CuZn2GaSe4 (space group I-4, No. 82)
functional: r²SCANh
atomic volume: 22 Å3/atom

YbAs2 (space group Cmcm, No. 63)
functional: r2SCAN
atomic volume: 21 Å3/atom

ordered NiSn0.2Si0.8 (space group Cmc2_1, No. 36)
functional: PBEsol
atomic volume: 13 Å3/atom

Rb2HgNiCl6 (space group Fm-3m, No. 225)
functional: r²SCAN+rVV10
atomic volume: 25 Å3/atom

Y3Mn3Ga2Al (space group P-62m, No. 189)
functional: r2SCAN
atomic volume: 21 Å3/atom

HoMgPdH (space group P-62m)
functional: r2SCAN
atomic volume: 16 Å3/atom

RbBi2F7 (space group C2/m, No. 12)
functional: r2SCAN
atomic volume: 18 Å3/atom

Mn2Fe2Se5 (space group P1)
functional: r2SCAN
atomic volume: 26 Å3/atom

Co2RhO6 (space group P-31m, No. 162)
functional: r2SCAN
atomic volume: 11 Å3/atom

TaI3Br (space group P-1, No. 2)
functional: r²SCAN+rVV10
atomic volume: 35 Å3/atom

DyPt3B2 (space group P6/mmm, No. 191)
functional: PBE
atomic volume: 14 Å3/atom

HfZr2Si6 (space group Cmcm, No. 63)
functional: r2SCAN
atomic volume: 17 Å3/atom

LiCr2O4 (space group Pmc2_1, No. 26)
functional: r²SCAN+U
atomic volume: 10 Å3/atom

Zr6RuSn2 (space group P-3m1, No. 164)
functional: r2SCAN
atomic volume: 22 Å3/atom

CaCd4Mn2O8 (space group Immm, No. 71)
functional: r2SCAN
atomic volume: 13 Å3/atom

VNi8 (space group I4/mmm)
functional: r²SCAN+rVV10
atomic volume: 11 Å3/atom

SrLaAu2Si2 (space group P-6m2, No. 187), NSP calculation
functional: r2SCAN
atomic volume: 24 Å3/atom

Sr49Zn26 (space group P2/m, No. 10), NSP calculation
functional: r2SCAN
atomic volume: 41 Å3/atom

Rb3CrF6 (space group Fm-3m, No. 225)
functional: r²SCAN+U+rVV10
atomic volume: 18 Å3/atom

VOBr (space group Pmmn)
functional: r²SCAN+U
atomic volume: 19 Å3/atom
experimental value: volume 17.92 Å³/atom (diffraction)

Sr2PbTiO6 (space group I4/m, No. 87)
functional: r²SCANh
atomic volume: 13 Å3/atom

Ba3SeF4 (space group R-3m, No. 166)
functional: r²SCANh
atomic volume: 24 Å3/atom

K2RuNbO6 (space group R-3, No. 148)
functional: r2SCAN
atomic volume: 15 Å3/atom

FeGaN2 (space group Pna2_1, No. 33)
functional: r²SCAN+rVV10
atomic volume: 11 Å3/atom

Os3Al4Ge2 (space group P4/mmm, No. 123)
functional: r2SCAN
atomic volume: 15 Å3/atom

Tl2RuCl6 (space group I4/mmm)
functional: r²SCAN+rVV10
atomic volume: 25 Å3/atom

Cs3NiGeO5 (space group P-1, No. 2)
functional: r²SCAN+U
atomic volume: 22 Å3/atom

Hg2SO4 (space group P2/c)
functional: r²SCAN+rVV10
atomic volume: 16 Å3/atom
experimental value: volume 16.61 Å³/atom (diffraction)

Ba3Np2Hf2O13 (space group I4/mmm)
functional: r2SCAN
atomic volume: 15 Å3/atom

ordered Sn0.25Si0.75S2 (space group P-4, No. 81)
functional: r2SCAN
atomic volume: 24 Å3/atom

BeAl3SiN5 (space group P1)
functional: r2SCAN
atomic volume: 10 Å3/atom

Zr6SnSi (space group Pm-3)
functional: r2SCAN
atomic volume: 21 Å3/atom